{"formula": "Bi4Al2S9", "sg": "P-3c1, trigonal", "xc": "strained cells' stresses (r²SCAN+rVV10)", "longitudinal elastic modulus (AMSET input) [GPa]": 106}
{"formula": "Sc2MoO6", "sg": "P321, trigonal", "case": "element: O", "xc": "harmonic phonons in HSE06 (as a correction to r²SCAN's)", "lowest zone-center optical phonon frequency (HSE06, imaginary shown as negative) [1/cm]": -12, "maximum HSE06 phonon frequency at Γ (no NAC) [1/cm]": 843, "minimum phonon frequency over cell-doubling q-points from HSE06 (negative values denote imaginary frequencies) [1/cm]": 49, "largest imaginary phonon frequency (HSE06, given as negative, 0 if none) [1/cm]": -12, "phonon ω_max (HSE06) [1/cm]": 843}
{"formula": "Hf2ZnC (010) surface", "sg": "Cmcm, orthorhombic", "xc": "r2SCAN", "surface energy σ [J m⁻²]": 1.69}
{"formula": "bcc Fe", "sg": "Im-3m", "xc": "r²SCAN, with independent particles", "extinction coefficient κ of the film at a wavelength of 365 nm": 2.84, "refractive index n of the film at 365 nm": 3.15}
{"formula": "SrLaCuSi3", "sg": "Fmmm", "xc": "r2SCAN", "net spin moment [μ_B/atom]": 0.00}
{"formula": "LiSbS2", "sg": "R-3", "xc": "r²SCAN with independent particles and HSE06's gap, at long wavelengths", "long-wavelength birefringence in the independent-particle approximation": 0.198, "n(0) (IPA)": 2.95}
{"formula": "calcium orthogermanate", "sg": "P-3m1, trigonal", "xc": "r2SCAN", "atomic volume [Å3/atom]": 14.6, "experimental value": "Ca2GeO4 (Pnma): volume = 14.46 Å³/atom (295 K, diffraction)"}
{"formula": "rock-salt scandium monosulfide", "sg": "Fm-3m, cubic", "case": "compare: structure", "xc": "PBEsol against the same structure relaxed again", "ΔE (PBEsol) with respect to the trial's reported lower-lying structure [meV per atom]": 19}
{"formula": "cubic antiperovskite La3AlN", "xc": "r2SCAN", "intermediate-to-maximum principal plasma frequency ratio": 1, "solar absorptance of a flat surface [%]": 45, "visible light transmittance of a film 10 nm thick [%]": 32, "plasmonic figure of merit −ε′/ε″ at 633 nm": 0.48, "R at 633 nm [%]": 63, "reflectance difference between polarizations at 633 nm [points]": 0}
{"formula": "YPd5Al2", "sg": "I4/mmm, tetragonal", "xc": "r2SCAN", "atomic volume [Å3/atom]": 15.8}
{"formula": "Ho6HgS4", "sg": "Cmcm, orthorhombic", "xc": "r²SCAN+rVV10", "remark": "4f moments left out", "net spin moment [μ_B/atom]": 0.00}
{"formula": "Nd2BiO2", "sg": "I4/mmm, tetragonal", "case": "wavelength: 633, thickness: 10", "xc": "PBEsol", "a* value": 6, "b*": -14, "metric chroma (C*)": 15, "solar absorptance of a flat surface [%]": 52, "visible light transmittance of a film 10 nm thick [%]": 84, "hyperbolic window width ΔE [eV]": 1.60}
{"formula": "Rb3RhF6", "sg": "Fm-3m", "xc": "the Bethe-Salpeter equation for an X-ray absorption spectrum (on r²SCAN's bands)", "F K-edge XANES first-peak cross section (BSE) [Mb]": 1.44}
{"formula": "Ti5Ge3", "sg": "P63/mcm, hexagonal", "xc": "anisotropic Eliashberg theory in r²SCAN", "anisotropic Eliashberg T_c (r2SCAN, with any spin-orbit correction) [K]": 0.0}
{"formula": "ZrTiPt6", "sg": "P63/mmc, hexagonal", "xc": "r2SCAN", "intermediate-to-maximum principal plasma frequency ratio": 0.59, "solar absorptance of a flat surface [%]": 42, "visible light transmittance of a film 200 nm thick [%]": 0.00, "plasmonic figure of merit −ε′/ε″ at 555 nm": 0.00, "R at 555 nm [%]": 60, "reflectance difference between polarizations at 555 nm [points]": 3}
{"formula": "Y4Sb3Te", "sg": "Pmmm, orthorhombic", "xc": "PBEsol", "bulk elastic modulus [GPa]": 67}